Q: What does DFT (PBEsol) give for a sheet of GaS (gallium monosulfide) (uniaxially strained in-plane by +0.75%, normal to a shortest lattice vector)?
A: The E(ε) − E(0) is 0.287 meV/atom and the uniaxial stress as force per unit width (positive for tension) is 0.611 N/m.

Task: estimate the DFT (PBEsol) result for trigonal CdZnO2 in #156 (remark: doubtful).
Answer: VRH shear modulus G 23.91 GPa, VRH Young's modulus 67.18 GPa, single-crystal elastic constant C11 143.2 GPa, single-crystal elastic constant C12 94.03 GPa, single-crystal elastic constant C13 98.77 GPa and single-crystal elastic constant C33 203.1 GPa

Task: estimate the DFT-LDA result for orthorhombic In4PAs3 in #25.
Answer: cell length a 4.215 Å, lattice constant b 8.447 Å, length of lattice vector c 5.962 Å, mass density 5.594 g/cc and mean NN distance 2.564 Å

Q: What does PBE+U give for BaFeVF7 in C2?
A: The formation energy is -3.35 eV atom⁻¹.

Task: estimate the rigid-ion Morse (force field) result for tetragonal TiSiO4 (titanium orthosilicate) in #91.
Answer: atomic volume 20.0 A^3/atom

Q: What does PET-OMat-S (machine-learned potential) give for LiCrSSe in Cm?
A: The Debye temperature from elastic constants is 351.4 K.

Q: What does HSE06 hybrid DFT give for Ba2AlVO6 in Pmm2?
A: The calculated minimum direct band gap is 2.311 eV.

Q: What does CHGNet 0.3.0 (machine-learned potential) give for SrZrO3 in R3m?
A: The atomic volume is 14.9 A^3/atom.
Experiment gives SrZrO3 (Pnma) a volume of 13.79 Å³/atom (diffraction).

Task: estimate the DFT-LDA result for triclinic Zr2Br3Cl5 in #1 (under biaxial strain of -2% in the (001) plane).
Answer: atomic volume 26.5 A^3/atom

Q: What does PBEsol+D3(BJ) give for tetragonal Cu2Cd2N in #123?
A: The calculated bandgap is 0.00 eV.

Task: estimate the DFT (PBE) result for PdSi in P213 (on the lattice of CoSi).
Answer: incompressibility 538 GPa

Q: What does r2SCAN meta-GGA give for HfNbCr2Mo4 in P4/mmm (+1% uniaxial strain along [001]) (remark: doubtful: the average over energy may be far from the value at the Fermi level itself, and can even change the other way)?
A: The density of electronic states g(E) within roughly 0.2 eV on either side of the Fermi level is 0.700 states/eV per atom.